Computed values

1. W2Fe3Ni (P63/mmc): DFT-PBE highest magnetic moment on any atom 1.56 μB, magnetisation μ_0M 0.00 T, absolute spin polarisation at the Fermi level 0.0 %, FM stabilisation energy against the most favourable competing order -11 meV per magnetic atom
2. hexagonal Ga2U (P6/mmm, #191): DFT (r2SCAN) highest magnetic moment on any atom 2.56 μB, magnetisation μ_0M 0.00 T, absolute spin polarisation at the Fermi level 0.0 %, FM stabilisation energy against the most favourable competing order -93 meV per magnetic atom; vs experiment: ordered moment = 3 μB (for U, neutron diffraction), saturation moment per atom = 0.903 μB (hexagonal, single crystal, 4.2 K, easy direction)
3. tetragonal Co2Mn2Th3Si4 (I4mm, #107): DFT (r2SCAN) highest magnetic moment on any atom 3.46 μB, magnetisation μ_0M 0.15 T, absolute spin polarisation at the Fermi level 11 %, FM stabilisation energy against the most favourable competing order -48 meV per magnetic atom
4. trigonal CoICl (P3m1, #156): r2SCAN+U+rVV10 highest magnetic moment on any atom 2.63 μB, magnetisation μ_0M 0.00 T, FM stabilisation energy against the most favourable competing order -2 meV per magnetic atom
5. Fe2GeO4 (Fd-3m): DFT (r2SCAN) highest magnetic moment on any atom 3.46 μB, magnetisation μ_0M 1.27 T, absolute spin polarisation at the Fermi level 99 %; vs experiment: ordered moment = 3 μB (for Fe, give or take 0.1, in a non-coplanar order with six propagation vectors, by neutron diffraction, on a single crystal)
6. monoclinic Mn5SrO6 (C2, #5): r2SCAN+U highest magnetic moment on any atom 4.00 μB, magnetisation μ_0M 0.00 T, FM stabilisation energy against the most favourable competing order -139 meV per magnetic atom
7. trigonal Tc2ThO6 (P-31m, #162): DFT (r2SCAN) highest magnetic moment on any atom 1.67 μB, magnetisation μ_0M 0.00 T, FM stabilisation energy against the most favourable competing order -71.3 meV per magnetic atom
8. orthorhombic RuNiLiO4 (Imma, #74): r2SCAN+U highest magnetic moment on any atom 1.55 μB, magnetisation μ_0M 0.16 T, absolute spin polarisation at the Fermi level 100 %, FM stabilisation energy against the most favourable competing order -116.1 meV per magnetic atom
9. triclinic Mn7K6Sb3O18 (P-1, #2): r2SCAN+U highest magnetic moment on any atom 4.23 μB, magnetisation μ_0M 0.00 T, FM stabilisation energy against the most favourable competing order -26.3 meV per magnetic atom
10. rhombohedral FeHg2Ca2O5 (R-3m, #166): DFT-PBEsol highest magnetic moment on any atom 3.07 μB, magnetisation μ_0M 0.00 T, absolute spin polarisation at the Fermi level 0.0 %, FM stabilisation energy against the most favourable competing order -152 meV per magnetic atom
11. cubic Cr4PdCuS8 (F-43m, #216): DFT (r2SCAN) highest magnetic moment on any atom 2.65 μB, magnetisation μ_0M 0.45 T, absolute spin polarisation at the Fermi level 54 %, FM stabilisation energy against the most favourable competing order 29 meV per magnetic atom
12. tetragonal TcZr2Li (P4/mmm, #123): DFT (r2SCAN) highest magnetic moment on any atom 0.13 μB, magnetisation μ_0M 0.10 T, absolute spin polarisation at the Fermi level 17 %, FM stabilisation energy against the most favourable competing order 5.8 meV per magnetic atom
13. cubic FeK2IO6 (Fm-3m, #225): r2SCAN+U highest magnetic moment on any atom 4.00 μB, magnetisation μ_0M 0.00 T, FM stabilisation energy against the most favourable competing order -67 meV per magnetic atom
14. LiMnGe2O6 (C2/c): r2SCAN+U highest magnetic moment on any atom 3.34 μB, magnetisation μ_0M 0.43 T, FM stabilisation energy against the most favourable competing order 1 meV per magnetic atom
15. rhombohedral TaFePb2O6 (R3m, #160): r2SCAN+U highest magnetic moment on any atom 3.97 μB, magnetisation μ_0M 0.00 T, FM stabilisation energy against the most favourable competing order -19 meV per magnetic atom; vs experiment: TaFePb2O6 (alloy, R3m): ordered moment = 3.08 μB (for Fe, 10 K, neutron powder diffraction)
16. cubic MnNiF6 (Fm-3m, #225): DFT-PBE highest magnetic moment on any atom 2.49 μB, magnetisation μ_0M 0.53 T, FM stabilisation energy against the most favourable competing order 36 meV per magnetic atom; vs experiment: MnNiF6 (LiSbF6 type, R-3): saturation moment per atom = 0.569 μB (4.2 K, magnetization vs 1/H)
17. tetragonal Co9Cl (I4/mmm, #139): DFT-PBE highest magnetic moment on any atom 1.82 μB, magnetisation μ_0M 1.35 T, absolute spin polarisation at the Fermi level 71 %, FM stabilisation energy against the most favourable competing order 66 meV per magnetic atom
18. orthorhombic TiOCl (Pmmn, #59): r2SCAN+U+rVV10 highest magnetic moment on any atom 0.68 μB, magnetisation μ_0M 0.00 T, FM stabilisation energy against the most favourable competing order -10 meV per magnetic atom
19. orthorhombic Bi5Mn2Ba2K (Cmcm, #63): DFT (r2SCAN) highest magnetic moment on any atom 4.35 μB, magnetisation μ_0M 0.00 T, absolute spin polarisation at the Fermi level 0.0 %, FM stabilisation energy against the most favourable competing order -239 meV per magnetic atom
20. orthorhombic Co2Fe5Ge (Fmmm, #69): DFT-PBE highest magnetic moment on any atom 2.68 μB, magnetisation μ_0M 1.84 T, absolute spin polarisation at the Fermi level 24 %, FM stabilisation energy against the most favourable competing order 137 meV per magnetic atom
21. trigonal TaZrS3 (P-31m, #162): DFT-PBE highest magnetic moment on any atom 0.24 μB, magnetisation μ_0M 0.00 T, absolute spin polarisation at the Fermi level 0.0 %, FM stabilisation energy against the most favourable competing order 0.0 meV per magnetic atom
22. rhombohedral GeVF6 (R-3, #148): r2SCAN+U (remark: the magnetic order is undecided) highest magnetic moment on any atom 2.31 μB, magnetisation μ_0M 0.36 T, FM stabilisation energy against the most favourable competing order -0.2 meV per magnetic atom
23. tetragonal MnCa2As2 (P42/mcm, #132): DFT (r2SCAN) highest magnetic moment on any atom 3.84 μB, magnetisation μ_0M 0.00 T, FM stabilisation energy against the most favourable competing order -283.7 meV per magnetic atom
24. tetragonal PuF4 (P-421c, #114): hybrid DFT (HSE06) highest magnetic moment on any atom 3.60 μB, magnetisation μ_0M 0.69 T, FM stabilisation energy against the most favourable competing order 0.0 meV per magnetic atom